Simulation summary

## Li2Pd(CO3)2 (space group P-1), no spin
r2SCAN results
mean atomic volume: 11.2 Å³/atom

## orthorhombic CaSO₄ (calcium sulphate) (space group Cmce)
G0W0 from r2SCAN results
calculated difference between the direct and fundamental G0W0 band gaps without excitonic effects: 0.30 eV

## tetragonal Sr₂MgMn₂P₂O₂ (space group I4/mmm)
r2SCANh results
calculated direct gap E_g^dir: 1.75 eV
ρ_calc: 4.38 g/cc

## orthorhombic CaYMn₂O₆ (space group Pmn2₁)
r2SCAN results
net magnetic moment μ: 0.70 μB per atom

## cubic Rb₂KCrF₆
r2SCAN+U results
largest atom-resolved magnetic moment: 2.41 μB
μ_0M: 0.20 T
magnetic energy difference ΔE = E_other − E_FM (lowest-energy other order): 0.0 meV per magnetic atom

## tetragonal TlLa₅Se₈ (space group I4̄)
HSE06 results
calculated bandgap energy: 1.88 eV

## Ba2FeReO6 (space group P-6m2)
r2SCAN results
largest atom-resolved magnetic moment: 3.75 μB
μ_0M: 0.00 T
Fermi-level spin polarization magnitude: 0.0 %
magnetic energy difference ΔE = E_other − E_FM (lowest-energy other order): -5.4 meV per magnetic atom
measured: Ba2FeReO6 (Fm-3m): saturation moment per atom = 0.306 μB

## hexagonal K₃W₂Cl₉ (potassium enneachloroditungstate(III)) (space group P6₃/m)
HSEsol results
net magnetic moment μ: 0.00 μB per atom

## Cs2TiBr6 (space group Fm-3m)
HSE06 results
calculated bandgap energy: 2.76 eV
measured: optical gap = 1.88 eV (powder, indirect optical onset)

## orthorhombic-II zirconium dioxide
r2SCANh results
E_form: -3.69 eV/atom
measured: ZrO2 (phase not stated): formation enthalpy = -1090 kJ/mol (298 K)

## tetragonal SnF₄ (tin tetrafluoride) (space group I4/mmm)
r2SCAN+rVV10 results
calculated direct gap E_g^dir: 4.39 eV

## BN (space group F-43m)
PBE results
calculated direct gap E_g^dir: 8.79 eV
measured: BN (hexagonal (h-BN), P63/mmc): smallest direct gap = 6.45 eV (film, doped, 300 K, photocurrent excitation spectroscopy)

## hexagonal NaTe (space group P6₃/mmc)
PBE results
net magnetic moment μ: 0.00 μB per atom

## orthorhombic HoOsBeB (space group P2₁2₁2₁)
PBE results
bulk elastic modulus: 171 GPa

## tetragonal LaFeSn₂ (space group P4/nmm)
r2SCAN results
ρ_calc: 6.90 g/cc
ΔE vs. competing phases: 203 meV/atom
atomization energy per atom: 4.12 eV/atom
total density of states (TDOS) at E_F: 0.82 per eV per atom

## spinel disodium tungstate, ion: Na, by: vacancy, directions: 1
r2SCAN (on a learned potential's structures, which DFT didn't relax again where its forces were small, with any size correction from that potential's own relaxations) results
Na migration energy E_m (vacancy mechanism): 0.61 eV

## monoclinic K₂UTe₃ (space group C2/m)
PBE results
net magnetic moment μ: 0.00 μB per atom

## tetragonal ordered LiIn₀.₅Ga₀.₅Sn (space group P4̄m2)
r2SCAN results
ρ_calc: 5.13 g/cc
atomization energy per atom: 2.75 eV/atom
total density of states (TDOS) at E_F: 0.041 per eV per atom

## orthorhombic KSnF₅ (space group Cmcm)
PBE results
ρ_calc: 3.15 g/cc
atomization energy per atom: 4.00 eV/atom

## LuHfAs2 (space group P-4m2), no spin
r2SCAN results
bulk elastic modulus: 71 GPa

## rhombohedral AuPH (space group R3̄m)
r2SCAN results
E_form: -0.05 eV/atom

## triclinic Tl₂SiS₃ (space group P1̄)
rev-vdW-DF2 results
E_form: -0.62 eV/atom

## alpha-molybdenum trichloride
r2SCAN+U+rVV10 results
ρ_calc: 3.45 g/cc
ΔE vs. competing phases: -314 meV/atom
measured: density = 3.74 g/cm³ (α)

## Tl2TeI6 (space group P21/c)
r2SCAN+rVV10 results
mean atomic volume: 40.1 Å³/atom
measured: volume = 40.12 Å³/atom (diffraction)